DFT results

SCAN+rVV10 gives ordered WReS2.5Te1.5 (P3m1) a cell volume per atom of 19.9 Å³/atom.

DFT (PBEsol) predicts that YGaS3 (Pnma) has a cell volume per atom of 19.3 Å³/atom.

DFT (PBEsol) gives Ta7Mo (P4/mmm) (+2% isotropic strain within the (001) plane) a cell volume per atom of 17.6 Å³/atom.

HSE06 hybrid DFT predicts that ordered AgAlS0.5Te1.5 (P1) has a cell volume per atom of 28.2 Å³/atom.

DFT (PBEsol) gives PdIn2 (I4/mcm) a cell volume per atom of 20.0 Å³/atom.

PET-MAD-S 1.6 (machine-learned potential) predicts that Al6AsP5 (Cm) has a cell volume per atom of 20.9 Å³/atom.

r2SCAN meta-GGA predicts that B5P2As2Sb (R3m) has a cell volume per atom of 13.7 Å³/atom.

HSE06 hybrid DFT predicts that SrLi6Zn4 (P-6m2) has a cell volume per atom of 20.1 Å³/atom.

optPBE-vdW predicts that barium fluosilicate (R-3) has a cell volume per atom of 14.1 Å³/atom. In the lab, BaSiF6 (R-3m) shows a volume of 13.08 Å³/atom (diffraction).

r2SCAN meta-GGA gives ordered MgS0.25Se0.5Te0.25 (C222) a cell volume per atom of 26.9 Å³/atom.

HSE06 hybrid DFT predicts that SrCaNI (P-3m1) (P3m1 order with 50% unlike pairs) has a cell volume per atom of 24.8 Å³/atom.

DFT (PBEsol) gives Ba5Ga5Ge (P-6m2) a cell volume per atom of 29.2 Å³/atom.

PET-MAD-S 1.6 (machine-learned potential) gives OsGaO4 (P2_1/c) (-1% isotropic strain within the (100) plane) a cell volume per atom of 10.3 Å³/atom.

r²SCAN-L gives hcp elemental gallium a cell volume per atom of 18.3 Å³/atom. In experiments on Ga (Cmcm), the volume is 18.68 Å³/atom (257 K, diffraction).

DFT-LDA predicts that BaIn6Si2 (P4/mmm) has a cell volume per atom of 24.5 Å³/atom.

PET-OMat-S (machine-learned potential) predicts that NaLi2AcP2 (P-3m1) has a cell volume per atom of 20.3 Å³/atom.